| formula | space group | system | theory | remark | result | observed |
|---|---|---|---|---|---|---|
| alpha-O | C2/m | at 4.5 GPa | BLYP+D3 | without LO-TO splitting | maximum zone-center phonon frequency (no LO-TO splitting) 1490 1/cm | - |
| ZnZr3 | No. 59 | on the lattice of MgZr3 | SCAN | - | N(E) within ~0.2 eV of EF 0.977 states/eV per atom | - |
| Na3MnH6 | No. 148 | -2.4% biaxial strain in the (11-20) plane | DFT-r2SCAN | - | maximum local spin moment 1.668 μ_B; strain energy Es 3.047 meV per atom; direction-averaged in-plane stress σip (positive for tension) -1.840 GPa | - |
| orthorhombic perovskite yttrium indium oxide | - | +1.5% shear strain between [001] and [010] | DFT-r2SCAN | - | εs 36.0 | unstrained YInO3 (P63cm): static permittivity = 10 (295 K, impedance spectroscopy) |
| Cu2InGaS4 | No. 121 | - | DFT-r2SCAN | - | formation energy per atom -0.69 eV atom⁻¹ | - |
| TiAlC2 | No. 123 | on the lattice of HfAlC2 | DFT (LDA) | - | theoretical energy gap 0.00 eV | - |
| B20 PtAl | P213 | +1.6% biaxial strain in the (111) plane | CHGNet 0.3.0 (machine-learned potential) | - | lowest optical-branch frequency at the BZ center (negative for an imaginary mode) 46.79 1/cm | - |
| rubidium hexafluorotantalate | No. 225 | - | PET-MAD-S 1.6 (machine-learned potential) | - | lowest optical-branch frequency at the BZ center (negative for an imaginary mode) 58.04 1/cm | - |
| In3Ga4SbAs6 | No. 8 | - | DFT-HSE06 | - | formation energy per atom -0.36 eV atom⁻¹ | - |
| K2PdClBr3 | Amm2 | - | DFT-PBEsol | - | formation energy per atom -1.32 eV atom⁻¹ | - |
| La2PtAl3 | R-3m | at 2 GPa | optB88-vdW | - | lowest optical-branch frequency at the BZ center (negative for an imaginary mode) 84.07 1/cm | - |
| NaBiTe2 | R3m | - | DFT (LDA) | - | formation energy per atom -0.49 eV atom⁻¹ | - |
| BeO | P42/mnm | +2.4% biaxial strain in the (100) plane | PET-OMat-S+D3(BJ) (machine-learned potential) | - | volume per atom 7.4 A^3/atom | unstrained BeO (P42/mnm): volume = 6.97 Å³/atom (diffraction) |
| Ag2CdGeS2Te2 | No. 42 | - | PET-MAD-S 1.6 (machine-learned potential) | - | formation energy per atom -0.30 eV atom⁻¹ | - |
| spinel germanium nitride | - | +1.5% uniaxial strain along [111] | DFT-r2SCAN | without LO-TO splitting | maximum zone-center phonon frequency (no LO-TO splitting) 839 1/cm | unstrained Ge3N4 (Fd-3m): highest zone-centre phonon = 856 cm⁻¹ (powder, Raman spectroscopy) |
| Sr2SeF2 | No. 139 | - | DFT-PBEsol | - | G_Hill 24.82 GPa; VRH Young's modulus 64.70 GPa; elastic stiffness constant C11 115.5 GPa; elastic stiffness constant C12 20.21 GPa; elastic stiffness constant C13 30.21 GPa | - |
| CaMgAgAuZn | No. 20 | - | PET-OMAD-S (machine-learned potential) | without LO-TO splitting | maximum zone-center phonon frequency (no LO-TO splitting) 253 1/cm | - |
| Ga2AlSb3 | No. 20 | - | GW (G0W0 from r2SCAN) | - | theoretical energy gap 1.31 eV | - |
| Au2InBS4 | I-4 | - | DFT-PBEsol | - | formation energy per atom -0.23 eV atom⁻¹ | - |
| CuC2N2S2 | No. 12 | - | DFT-r2SCAN | - | net spin moment 0.14 Bohr magnetons per atom | - |
| Pb3SeTe2 | P-3m1 | - | PET-OMAD-S (machine-learned potential) | - | compression modulus 43 GPa | - |
| Nb3Se2Te4 | No. 156 | - | r2SCAN+rVV10 | - | N(E) within ~0.2 eV of EF 0.996 states/eV per atom | - |
| Ti3TaAl2C2 | No. 156 | - | PET-OMat-S (machine-learned potential) | without LO-TO splitting | maximum zone-center phonon frequency (no LO-TO splitting) 662 1/cm | - |
| BaMg2O3 | Immm | +0.8% biaxial strain in the (100) plane | DFT-r2SCAN | - | a 3.567 Å; lattice constant b 4.197 Å; length of lattice vector c 10.64 Å; crystal density 4.876 g/cm^3; mean nearest-neighbour (NN) spacing 2.157 Å; minimum first-shell distance around Ba 2.754 Å | - |